Calculated properties

| compound | symmetry | case | theory | remark | result | measured |
|---|---|---|---|---|---|---|
| TiTaSiGe | #6 | - | LAK | - | calculated bandgap energy 0.00 eV | - |
| Al$_5$ScN$_6$ | #12 | under uniaxial strain of +2% in the [010] direction, other dimensions fixed | PBEsol | - | ε$_s$ 26.1 | - |
| sudovikovite (PtSe$_2$) | - | - | r2SCAN+rVV10 | - | elastic stiffness constant C$_{33}$ 20.30 GPa; elastic stiffness constant C$_{44}$ 24.72 GPa; ν$_H$ 0.227 | PtSe2 (layered, P-3m1): C33 = 31.8 GPa (film, low-frequency Raman and coherent phonon spectroscopy) |
| TaGaN$_2$O | #12 | - | PBEsol | - | formation energy per atom -1.14 eV per atom | - |
| Hf$_2$CN | #123 | (001) in-plane biaxial strain of -1.6% | revTPSS | doubtful | strain energy per atom 13.47 meV/atom | - |
| AlB$_3$N$_4$ | #6 | uniaxial strain ∥ [100]: +2% | GFN1-xTB (tight binding) | - | strain energy per atom 3.554 meV/atom; σ (uniaxial, tension positive) 7.144 GPa | - |
| HfTeSe | #156 | - | PBE+D3(BJ) | - | volume per atom 26.5 Å^3/atom | - |
| Co$_2$NiS$_4$ | #227 | (001) in-plane biaxial strain of +1.5% | PBE | - | DOS within ~0.4 eV of E$_F$ 0.559 states/eV per atom | - |
| ZnCaMgO$_3$ | #156 | - | PBEsol | - | ρ 3.629 g/cm^3; ⟨d$_{NN}$⟩ 2.001 angstrom; unit-cell parameter a 3.360 angstrom; unit-cell parameter c 8.320 angstrom; average nearest-neighbor distance at the 4-coordinate Ca site 2.167 angstrom | - |
| TiNb$_3$O$_8$ | #65 | uniaxial strain ∥ [010]: -1.5% | r2SCAN | - | volume per atom 11.4 Å^3/atom | - |
| Sn$_4$Ru$_6$YLa | #191 | - | WC | - | net spin moment 0.11 μB per atom | - |
| YGe$_2$NbO$_8$ | #82 | - | SevenNet-l3i5 (machine-learned potential) | - | lowest zone-centre optic mode frequency (negative when imaginary) 134.1 cm⁻¹ | - |